compound, symmetry, system, theory, remark, result, measured
Be3ZnS3Se, R3m, -, GGA-PBEsol, doubtful, Tr(κ_L)/3 at room temperature 24.34 W/mK; c-axis component of the lattice thermal conductivity tensor at room temperature 8.978 W/mK; mean κ_lat of the monoisotopic crystal at room temperature 25.82 W/mK, -
Ga3AsBi2, I-4m2, -, PET-OMat-S (machine-learned potential), "metallic, and in good metals electrons carry most of the heat; the lattice part leaves out scattering by electrons, so may be too high", Tr(κ_L)/3 at room temperature 5.123 W/mK; κ_L perpendicular to c at room temperature 5.612 W/mK; c-axis component of the lattice thermal conductivity tensor at room temperature 4.147 W/mK; mean κ_lat of the monoisotopic crystal at room temperature 5.147 W/mK, -
HP3-silicon disulfide, -, ε_biax = -0.8% in the (110) plane, PET-OMAD-S+D3(BJ) (machine-learned potential), -, Tr(κ_L)/3 at room temperature 9.217 W/mK; κ_L perpendicular to c at room temperature 8.070 W/mK; c-axis component of the lattice thermal conductivity tensor at room temperature 11.51 W/mK; mean κ_lat of the monoisotopic crystal at room temperature 9.365 W/mK, -
ZnMgSe2, "P3m1, no. 156", under 3 GPa pressure, PET-MAD-S 1.6 (machine-learned potential), -, Tr(κ_L)/3 at room temperature 14.79 W/mK; κ_L perpendicular to c at room temperature 15.42 W/mK; c-axis component of the lattice thermal conductivity tensor at room temperature 13.52 W/mK; mean κ_lat of the monoisotopic crystal at room temperature 15.78 W/mK, -
zinc-blende ZnS, -, -, r²SCAN, -, Tr(κ_L)/3 at room temperature 35.34 W/mK; mean κ_lat of the monoisotopic crystal at room temperature 39.89 W/mK, "thermal conductivity = 26 W/(m K) (zincblende, 300 K)"
HfZrO4, P2/c, -, PET-OMat-S (machine-learned potential), -, Tr(κ_L)/3 at room temperature 11.39 W/mK; mean κ_lat of the monoisotopic crystal at room temperature 11.45 W/mK, -
zinc oxide (ZnO), "I4/m, no. 87", -, PET-OMAD-S (machine-learned potential), -, Tr(κ_L)/3 at room temperature 10.69 W/mK; κ_L perpendicular to c at room temperature 9.244 W/mK; c-axis component of the lattice thermal conductivity tensor at room temperature 13.57 W/mK; mean κ_lat of the monoisotopic crystal at room temperature 11.05 W/mK, "ZnO (P63mc): thermal conductivity = 60 W/(m K) (300 K), thermal conductivity = 54 W/(m K) (single crystal, along c, 300 K); ZnO (wurtzite, P63mc): thermal conductivity = 60 W/(m K) (in the basal plane)"
gallium antimonide (GaSb), -, -, r²SCAN, -, Tr(κ_L)/3 at room temperature 38.75 W/mK; mean κ_lat of the monoisotopic crystal at room temperature 39.76 W/mK, "thermal conductivity = 0.35 W/(cm K) (zincblende, 300 K)"
KBiTe2, R3m, -, PET-MAD-S 1.6 (machine-learned potential), -, Tr(κ_L)/3 at room temperature 1.153 W/mK; κ_L perpendicular to c at room temperature 1.247 W/mK; c-axis component of the lattice thermal conductivity tensor at room temperature 0.965 W/mK; mean κ_lat of the monoisotopic crystal at room temperature 1.157 W/mK, -
SrMgSi, F-43m, -, GGA-PBEsol, -, Tr(κ_L)/3 at room temperature 4.663 W/mK; mean κ_lat of the monoisotopic crystal at room temperature 4.700 W/mK, -
Li3NaTe2, "P-4m2, no. 115", -, GGA-PBEsol, doubtful, Tr(κ_L)/3 at room temperature 2.265 W/mK; κ_L perpendicular to c at room temperature 2.419 W/mK; c-axis component of the lattice thermal conductivity tensor at room temperature 1.956 W/mK; mean κ_lat of the monoisotopic crystal at room temperature 2.300 W/mK, -
BeZnTe2, R3m, -, PET-OMAD-S (machine-learned potential), -, Tr(κ_L)/3 at room temperature 21.37 W/mK; κ_L perpendicular to c at room temperature 23.06 W/mK; c-axis component of the lattice thermal conductivity tensor at room temperature 17.98 W/mK; mean κ_lat of the monoisotopic crystal at room temperature 23.43 W/mK, -
MgAl2O4 spinel, Fd-3m, -0.8% biaxial strain in the (111) plane, PET-MAD-S 1.6+D3(BJ) (machine-learned potential), -, Tr(κ_L)/3 at room temperature 39.02 W/mK; κ_L perpendicular to c at room temperature 38.56 W/mK; c-axis component of the lattice thermal conductivity tensor at room temperature 39.95 W/mK; mean κ_lat of the monoisotopic crystal at room temperature 39.64 W/mK, "unstrained MgAl2O4 (Fd-3m): thermal conductivity = 15 W/(m K) (ceramic); unstrained MgAl2O4 (spinel, Fd-3m): thermal conductivity = 14.6 W/(m K) (298 K), thermal conductivity = 14.6 W/(m K) (300 K)"
InAuZr, "F-43m, no. 216", -, PET-OMAD-S (machine-learned potential), -, Tr(κ_L)/3 at room temperature 10.87 W/mK; mean κ_lat of the monoisotopic crystal at room temperature 11.00 W/mK, -
lithium fluoride (LiF), -, -, GGA-PBEsol, doubtful, Tr(κ_L)/3 at room temperature 14.36 W/mK; mean κ_lat of the monoisotopic crystal at room temperature 14.46 W/mK, thermal conductivity = 11.3 W/(m K) (300 K)
B2PSb, "R3m, no. 160", -, PET-OMAD-S (machine-learned potential), -, Tr(κ_L)/3 at room temperature 123.1 W/mK; κ_L perpendicular to c at room temperature 133.9 W/mK; c-axis component of the lattice thermal conductivity tensor at room temperature 101.5 W/mK; mean κ_lat of the monoisotopic crystal at room temperature 143.9 W/mK, -